| crystal | space group | case | functional | volume [Å³/atom] | experiment |
|---|---|---|---|---|---|
| niningerite (magnesium sulphide) | - | - | DFT (PBE) | 18.2 | volume = 17.61 Å³/atom (diffraction) |
| Nb₂CN | P-6m2 | 4/4 SL | DFT (PBE) | 11.3 | - |
| ScAu₃ | P6₃/mmc | - | MACE-MPA-0 (machine-learned potential) | 18.4 | - |
| TaNb3BiAsP2 | Pmm2 | 1 + 1 superlattice | PET-OMAD-S (machine-learned potential) | 17.7 | - |
| MnCo3 | Pmm2 | - | MEAM (force field) | 11.2 | - |
| cubic AlLaO₃ | Pm-3m | - | PBEsol+D3(BJ) | 10.5 | volume = 11.11 Å³/atom (diffraction) |
| Hf₂ZrSnH₈ | R-3m | 1/1 SL | DFT (PBEsol) | 9.8 | - |
| ZrSnSe₂S₂ | P2/m | 2/2 SL | PBE+D3(BJ) | 23.8 | - |
| ordered Zn₀.₂₅Cd₀.₂₅Hg₀.₅S | Pm | 2/2 SL | DFT (PBEsol) | 23.6 | - |
| ordered Mg₀.₅Zn₀.₅O | P-4m2 | 3/3 SL | DFT (PBEsol) | 11.9 | - |
| LaGeSn | I-4m2 | - | MACE-MPA-0 (machine-learned potential) | 27.6 | - |
| Ba₂CuO₂Br | R-3m | - | DFT-LDA | 24.6 | volume = 25.94 Å³/atom (diffraction) |
| PtPdTe₂Se₂ | Pm | - | optB88-vdW | 23.8 | - |
| ordered Li₃OBr₀.₅Cl₀.₅ | P4/mmm | 1/1 SL | MACE-MPA-0 (machine-learned potential) | 12.4 | - |
| wurtzite aluminium phosphide | P6₃mc | - | DFT (PBEsol) | 20.5 | - |
| InAlN2 | Pmn21 | - | PET-OMAD-S (machine-learned potential) | 12.7 | - |